Simulation summary

Q: What does GGA-PBEsol give for Sn2Ge5Se5Te2 [Imm2, No. 44]?
A: The E_f is -0.22 eV/atom.

Task: estimate the DFT-LDA result for Sr2In3GaO8 [R-3m, No. 166] (remark: doubtful: it includes the strain energy of another functional's geometry).
Answer: energy relative to the composition-weighted average of SrIn2O4 and SrGa2O4 in their Fd-3m forms 4.150 meV atom⁻¹

Task: estimate the DFT-LDA result for Te incorporated on the Sb sublattice (next to 1 Ga and 3 In) in In2Ga4AlSb7 [Imm2, No. 44] (1 in 14) (remark: doubtful: it includes the strain energy of another functional's geometry).
Answer: substitutional energy 0.15 eV

Task: estimate the HISS result for CrI3 (chromium(III) iodide) [R-3, No. 148].
Answer: magnetic moment per atom 0.75 μB per atom
Measurements on it find a saturation moment per atom of 0.75 μB (SQUID magnetometry).

Task: estimate the r²SCAN+D3(BJ) result for In substituting for Cu in CuBS2 [I-42d] (1 in 10).
Answer: substitutional energy 3.48 eV

Task: estimate the r²SCAN+rVV10 result for Sb substituting for P in CrPS4 [C2/m] (1 in 6).
Answer: a-axis length 11.04 angstrom, b-axis length 7.281 angstrom, unit-cell edge length c 6.167 angstrom, average distance from the dopant site to its 4 nearest neighbors 2.348 angstrom and change in average atomic volume 1.972 %

Task: estimate the GGA-PBEsol result for the (001) surface of Mn5Fe2 [C2/c] (12.5 Å film) (remark: doubtful).
Answer: work function φ 4.21 eV

Task: estimate the HSE result for the neutral Hf vacancy in Hf2NbPd9 [P4/mmm, No. 123] (24-atom cell, from the pure elements) (remark: doubtful: it includes the strain energy of another functional's geometry).
Answer: E_f 2.40 eV

Task: estimate the HSE06+D3 result for a two-dimensional crystal of GeSSe [Pmm2, No. 25] (2 layers).
Answer: cleaving energy 0.19 J/m²

Q: What does SCAN+rVV10 give for Ti8AgAuGa6 [I4/mmm, No. 139]?
A: The E_f is -0.53 eV/atom.

Q: What does r²SCAN give for a neutral Fe-on-Ni antisite in FePt4Ni4 [I4/mmm, No. 139] (27-atom cell)?
A: The average nearest-neighbor outward relaxation at the defect site is 0.003 angstrom and the maximum atomic displacement in the host lattice is 0.067 angstrom.

Q: What does DSH give for W substituting for Y in Y2Si2O7 [P21/m] (1 in 8)?
A: The calculated widest band gap in the vicinity of the Fermi level is 5.309 eV, the calculated energy gap between occupied and unoccupied states is 5.309 eV, the total magnetic moment per cell is 3 μB and the largest local magnetic moment (spin contribution) is 1.808 μB.

Q: What does r²SCAN give for the (11-20) face of BaZnGa [P6_3/mmc, No. 194] (6.5 Å film)?
A: The work function φ is 2.92 eV.

Task: estimate the SOGGA result for Pb incorporated on the Si sublattice in CaAl2Si2 [P6_3/mmc, No. 194] (1 in 12) (remark: doubtful: it includes the strain energy of another functional's geometry).
Answer: substitutional energy 0.85 eV

Q: What does r²SCAN give for the (0 0 1) face of KInS [Cmcm, No. 63] (12.0 Å film)?
A: The surface formation energy is 0.22 J/m².

Task: estimate the GGA-PBEsol result for Nb incorporated on the Si sublattice in cubic perovskite strontium metasilicate (25% Nb).
Answer: calculated widest band gap in the vicinity of the Fermi level 2.813 eV and calculated energy gap between occupied and unoccupied states 0.000 eV

Q: What does HSE give for the (1 1 0) face of Au3Ag2 [P4/m, No. 83] (9.0 Å film) (remark: doubtful)?
A: The work function φ is 4.47 eV.

Task: estimate the GGA-PBEsol result for the (1 0 0) face of Cd5S2Se3 [C2, No. 5] (18.9 Å film).
Answer: ionization potential (IP) 5.75 eV

Task: estimate the PET-OMat-S (machine-learned potential) result for Sb incorporated on the S sublattice (site 1 of 2) in SrCa5S6 [C2/m, No. 12] (1 in 18).
Answer: substitutional energy 3.96 eV

Q: What does mBEEF give for the (1 0 0) face of WFeIr2 [I4/mmm, No. 139] (7.7 Å film)?
A: The magnetic moment per atom is 0.61 μB per atom.

Task: estimate the mBEEF result for a neutral Ca-on-Ir antisite in Ca2TiIr3 [P63/mmc] (36-atom cell).
Answer: density of states N(E) averaged over approximately E_F ± 0.4 eV 0.619 states/eV per atom

Q: What does DD-RSH-CAM give for the neutral O self-interstitial in cristobalite-type PNO [I2_12_12_1, No. 24] (48-atom cell)?
A: The calculated widest band gap in the vicinity of the Fermi level is 8.770 eV and the calculated energy gap between occupied and unoccupied states is 8.770 eV.

Task: estimate the r²SCAN result for Ta incorporated on the Nb sublattice (15-fold site) in Nb4Cu3 [Cmmm, No. 65] (1 in 16).
Answer: a-axis length 4.946 angstrom, b-axis length 8.563 angstrom, unit-cell edge length c 5.021 angstrom, average distance from the dopant site to its 15 nearest neighbors 2.961 angstrom and change in average atomic volume -0.042 %

Q: What does r²SCAN give for the (1 1 0) face of Ti4TaAl5 [P2/m, No. 10] (10.3 Å film)?
A: The density of states N(E) averaged over approximately E_F ± 0.2 eV is 0.841 states/eV per atom.

Task: estimate the GGA-PBEsol result for the (0 1 0) face of TaNb2Mo3 [Cmmm, No. 65] (4.6 Å film).
Answer: density of states N(E) averaged over approximately E_F ± 0.2 eV 1.298 states/eV per atom

Q: What does r²SCAN+SOC give for the (1 0 0) face of Ba2TaAs3 [Cmcm, No. 63] (19.2 Å film) (remark: doubtful)?
A: The density of states N(E) averaged over approximately E_F ± 0.2 eV is 0.294 states/eV per atom.

Q: What does SevenNet-0 (machine-learned potential) give for BaSr2LaIn4 [I4/mmm, No. 139]?
A: The polycrystalline shear wave velocity is 1.273 km/s and the elastic-constant Debye temperature T_D is 131.3 K.

Q: What does HSE give for the (1 0 0) face of SrO2 (strontium peroxide) [Immm, No. 71] (14.7 Å film)?
A: The calculated energy band gap is 3.38 eV.

Q: What does DFT-LDA give for Hf2Ta2AlC3 [P6_3/mmc, No. 194]?
A: The density of states N(E) averaged over approximately E_F ± 0.4 eV is 0.248 states/eV per atom.

Q: What does vdW-DF-C09 give for the neutral C vacancy in CrMn2C [Cmcm, No. 63] (24-atom cell, from the pure elements) (remark: doubtful: it includes the strain energy of another functional's geometry)?
A: The E_f is 1.06 eV.

Task: estimate the HSE result for Pb6Te3SeS2 [Pmmm].
Answer: E_f -0.49 eV/atom

Q: What does vdW-DF-cx give for TaS2 (tantalum(IV) sulfide) [Cm, No. 8]?
A: The density of states N(E) averaged over approximately E_F ± 0.4 eV is 0.523 states/eV per atom.